Compound; Symmetry; Case; Theory; Remark; Result; observed
B3CoW3; Cmcm; -; HSE06; -; D(E) averaged from about 0.4 eV below to about 0.4 eV above EF 0.304 states/eV per atom; -
NbNi14Zn; P4/mmm; Ru_Ni defect (site 4 of 5), 1 in 28; MS-B86bl; -; "D(E) averaged from about 0.4 eV below to about 0.4 eV above EF 0.944 states/eV per atom; spin polarization near the Fermi level -52.48 %; net spin magnetic moment per cell 14.59 μB; highest spin magnetic moment among all atomic sites 0.912 μB"; -
Co4FeNiPd2; Cm; -; PET-OMat-S (machine-learned potential); -; formation energy per atom 0.1 eV/atom; -
PSeSiTeY4; P2/m; -; PET-OMat-S (machine-learned potential); -; formation energy per atom -1.5 eV/atom; -
TiFe2Ga; Fm-3m; neutral Ga vacancy, 32-atom cell; BEEF-vdW; -; "D(E) averaged from about 0.4 eV below to about 0.4 eV above EF 0.734 states/eV per atom; spin polarization near the Fermi level -35.98 %; net spin magnetic moment per cell 11.55 μB; highest spin magnetic moment among all atomic sites 1.709 μB"; -
AlCu2GaTe4; I-42m; Pb_Cu defect, 1 in 8; r2SCAN; -; "lattice constant a 6.164 Å; unit-cell parameter c 12.15 Å; mean dopant-site bond length (CN = 4) 3.032 Å; volumetric strain based on volume per atom 5.281 %"; -
CdSnS2; P63mc; (11-20) surface, 6.0 Å film; HSE06; -; surface energy γ 0.2 J/m²; -
Ag4TiTe4; I-42m; -; r2SCAN; -; "absorption edge at α = 10 μm⁻¹ 1.605 eV; 589 nm reflectivity 39.17 %; index of refraction at 589 nm 3.446; extinction coefficient κ (λ = 589 nm) 1.701; index of refraction at 193 nm 1.814; extinction coefficient κ (λ = 193 nm) 1.959"; -
N5Sc4Y; C2/m; (100) facet, 18.6 Å film; rVV10; doubtful: it includes the strain energy of another functional's geometry; surface energy γ 3.2 J/m²; -
Mg2Ni3O8; C2/m; Rh substituting for Ni (site 1 of 2), 1 in 6; PBEsol; -; computed HOMO-LUMO gap 0.000 eV; -
MgMnAu2; Fm-3m; (110) surface, 6.8 Å film; PBEsol; doubtful; spin polarization near the Fermi level -29.02 %; -
Cu4Mg3Zr; R-3m; Zr_Mg[0] defect (14-fold site), 32-atom cell, from the pure elements; SevenNet-0 (machine-learned potential); -; defect formation energy 0.4 eV; -
Ti2O3; -; (11-20) film, about 8 Å thick, with Se for the outermost O; PBEsol; -; work function 4.7 eV; -
Ba4Cu3; C2/m; -; HISS; -; atomic volume 41 Å³ per atom; -
Ga2Al3O8; C2/m; (100) surface, 13.5 Å film; PBEsol; -; work function 7.0 eV; -
gamma-gallium selenide; R3m; Au_Se defect (site 2 of 2), 1 in 14; HSE06+D3(BJ); -; "computed largest energy gap near the Fermi level 1.072 eV; computed HOMO-LUMO gap 0.000 eV"; undoped GaSe (R3m): band gap = 2.0 eV
Zr2V3Al; R-3m; Sn substituting for Al, 1 in 4; r2SCAN; -; substitution energy -0.1 eV; -
CeRbSe2; R-3m; (11-20) facet, 4.3 Å film; r2SCAN+SOC; doubtful: it includes the strain energy of another functional's geometry; surface energy γ 0.5 J/m²; -
AgLaMgSi2; I-4m2; Ag_La[0] defect, 25-atom cell, from the pure elements; r2SCAN; -; defect formation energy 3.6 eV; -
La2Rh; R-3m; (11-20) facet, 4.2 Å film; PET-OMat-S (machine-learned potential); -; surface energy γ 0.8 J/m²; -
NiPTa; Pnma; (100) facet, 12.1 Å film; PET-OMat-S (machine-learned potential); -; surface energy γ 2.3 J/m²; -
F6MoNa; Fm-3m; (001) facet, 4.2 Å film; r2SCAN; -; net magnetization 0.1 μB/atom; -
TiAlNb2C4; C2/m; -; HSE06; -; D(E) averaged from about 0.2 eV below to about 0.2 eV above EF 0.159 states/eV per atom; -
Nb7Ta2; C2/m; -; PBEsol+DMFT; -; "maximum PM-phase persistent d-shell moment 0.164 μB; largest instantaneous d-shell magnetic moment 1.744 μB; mass enhancement factor 1.094"; -
Ta4VGe3; C2/c; -; r2SCAN; -; "lattice constant a 11.23 Å; unit-cell parameter b 10.06 Å; unit-cell parameter c 5.005 Å"; -
Co4Rh; R-3m; (10-11) facet, 8.8 Å film; PBEsol+DMFT; -; computed band gap Eg 0.0 eV; -
Sc4AsP2S; Cmmm; -; r2SCAN+SOC; doubtful: it includes the strain energy of another functional's geometry; enthalpy of mixing ΔH_mix from the Cmmm end members Sc4As3S and Sc4P3S 7.902 meV per atom; -
F8Ge2Zr; C2/m; -; r2SCAN+rVV10; -; formation energy per atom -3.0 eV/atom; -
CdNa2O4Ti; I-4; (100) facet, 7.6 Å film; PBEsol; -; surface energy γ 0.9 J/m²; -
BiCoLa3; I4/mcm; (100) facet, 11.2 Å film; MACE-MPA-0 (machine-learned potential); doubtful; surface energy γ 0.7 J/m²; -
Pd6Ga8Al; R-3; -; MACE-MPA-0 (machine-learned potential); -; atomic volume 17 Å³ per atom; -
IrMgPtZn; F-43m; Ag_Pt defect, 1 in 8; HSE06; -; D(E) averaged from about 0.4 eV below to about 0.4 eV above EF 0.222 states/eV per atom; -